DFT results

Q: What does r²SCAN+rVV10 give for Tl₅AgI₄Br₂ (Amm2, #38)?
A: The theoretical band gap E_g is 1.94 eV.

Q: What does r²SCAN+rVV10 give for GaGeS3 (C2/m)?
A: The bulk/shear modulus ratio is 1.65, the longitudinal sound velocity is 3.59 km/s, the shear-wave speed c_s is 2.08 km/s, the v_m is 2.31 km/s, the Debye characteristic temperature is 246 K and the minimum lattice thermal conductivity is 0.55 W/m·K.

Task: estimate the r2SCAN result for Heusler ErPd₂In.
Answer: Er-5d N(E_F) per eV per Er atom 0.57, Pd-4d N(E_F) per eV per Pd atom 0.22, In-5s N(E_F) per eV per In atom 0.047 and In-5p N(E_F) per eV per In atom 0.57

Q: What does r2SCAN give for Gd3Cu4Sn4 (Immm)?
A: The CIE L* is 75, the color coordinate a* is 1, the CIELAB yellow-blue coordinate b* is -1 and the CIELAB chroma C* is 2.

Task: estimate the r²SCAN+rVV10 result for Ca2GaBi4 (I4/mmm).
Answer: 4s-projected electron count per Ga site in the occupied bands 1.8, barycentre of the filled part of the Ga 4s band referenced to the Fermi energy -5.20 eV, 4p-projected electron count per Ga site in the occupied bands 1.9, 6s-projected electron count per Bi site in the occupied bands 1.8, barycentre of the filled part of the Bi 6s band referenced to the Fermi energy -10.85 eV and 6p-projected electron count per Bi site in the occupied bands 3.6

Q: What does r²SCAN+U give for Li₂MnFe(BO₃)₂ (Cc, #9)?
A: The 3d-projected electron count per Mn site in the occupied bands is 5.2, the VBM-referenced center of mass of the occupied Mn 3d partial DOS is -2.55 eV, the 3d-projected electron count per Fe site in the occupied bands is 6.2, the VBM-referenced center of mass of the occupied Fe 3d partial DOS is -3.27 eV, the 2p-projected electron count per B site in the occupied bands is 1.0 and the VBM-referenced center of mass of the occupied B 2p partial DOS is -5.97 eV.

Task: estimate the r2SCAN result for Sr2CuZnGa2 (Ibam).
Answer: modulus of rigidity 24.9 GPa, E-modulus 62.1 GPa, Poisson ratio (ν) 0.25, ρ_calc 5.15 g cm⁻³, bulk modulus −V(∂P/∂V) 40.3 GPa and universal elastic anisotropy (A_U) 0.57

Task: estimate the r²SCAN+rVV10 result for K2NaSmCl6 (P21/c).
Answer: m_e* along b 10 m_0, electron effective mass at 11° from the a axis 14 m_0 and m_e* (11° from c*) 21 m_0

Task: estimate the r2SCAN result for Ca₅Ag₂In (I4/mcm, #140).
Answer: Bader volume averaged over Ca sites 17.8 Å^3, Bader volume averaged over Ag sites 42.4 Å^3 and Bader volume averaged over In sites 69.3 Å^3

Q: What does r2SCAN give for CaHfTaIr₂ (I4̄m2, #119)?
A: The B_0 is 149 GPa.

Task: estimate the r²SCAN+rVV10 result for VPS₄ (P1̄, #2).
Answer: m_dh* 7.0 m_0, N_V (300 K) 4.6e+20 cm^-3 and ΔE to next VB (same spin) 0.07 eV

Experimentally, La2CoMnO6 (monoclinic double perovskite, P21/c) has an electronic permittivity of 3.84 (ceramic, 300 K, infrared reflectivity).
Task: estimate the r²SCAN+U shifted to the HSE06 gap result for La₂CoMnO₆ (C2/m, #12).
Answer: refractive index in the long-wavelength limit 2.44, high-frequency dielectric constant ε_∞ 5.95, n at 589 nm 2.65, double refraction at long wavelengths 0.071, birefringence (λ = 589 nm) 0.094 and lowest photon energy with direct absorption coefficient α_dir ≥ 1 μm⁻¹ 3.01 eV

Q: What does r2SCAN give for Ba2HfTiO6 (P4mm)?
A: The conduction-band effective mass is 0.77 m_0.

Task: estimate the r2SCAN result for Zr₄FeIr (I422, #97).
Answer: electronic density of states N(E_F) with SO coupling 0.76 per eV per atom and cohesive energy including spin-orbit coupling 5.92 eV per atom

Q: What does HSE06 give for SrIn₂Ge₂ (P3̄m1, #164)?
A: The theoretical band gap with SOC is 0.00 eV.

Q: What does r2SCAN give for Ni₅Ir₄Ga₄ (I4/m, #87)?
A: The atomic volume is 12.7 Å³/atom.

Task: estimate the r2SCAN result for Sc₂AsO₂ (I4/mmm, #139).
Answer: stiffness matrix element C11 180 GPa, stiffness matrix element C12 106 GPa, stiffness matrix element C13 36.0 GPa, stiffness matrix element C33 173 GPa, stiffness matrix element C44 6.4 GPa and stiffness matrix element C66 82.4 GPa

Task: estimate the r2SCAN result for URuGa₅ (P4/mmm, #123).
Answer: Ru-site V_zz -2.92 ×10²¹ V/m², η of the EFG at Ru 0.00, Ru quadrupolar coupling magnitude 32.4 MHz and highest-frequency Ru NQR line 9.73 MHz

Q: What does r²SCAN+rVV10 give for NdGdH₂Cl₄ (P6̄m2, #187) (remark: 4f levels left out)?
A: The theoretical minimum vertical gap between the valence and conduction bands is 3.74 eV.

Q: What does HSE06 give for HfF₄ (I4₁/amd, #141)?
A: The theoretical minimum vertical gap between the valence and conduction bands is 9.07 eV, the theoretical band gap with SOC is 9.05 eV and the theoretical lowest direct energy gap with spin–orbit effects is 9.06 eV.

Task: estimate the HSE06 result for SrCa2IrO5 (Immm).
Answer: highest Ir on-site moment magnitude within atom-centered spheres 0.40 μ_B and highest O on-site moment magnitude within atom-centered spheres 0.31 μ_B

Q: What does r2SCAN give for YNb₂O₅N (P1, #1)?
A: The electron effective mass at 4° from the normal to the bc plane is 5.1 m_0, the effective electron mass along a direction 9° from [010] is 22 m_0 and the m_e* (9° from c*) is 47 m_0.

Task: estimate the r2SCAN result for NaMn₂Cr₃S₈ (R3m, #160).
Answer: electron effective mass in the ab plane 0.63 m_0 and effective mass of electrons along the crystallographic c axis 0.49 m_0

Q: What does r2SCAN give for Ni15GaSi4 (P4/mmm)?
A: The 3p-projected electron count per Si site in the occupied bands is 3.0 and the barycentre of the filled part of the Si 3p band referenced to the Fermi energy is -5.12 eV.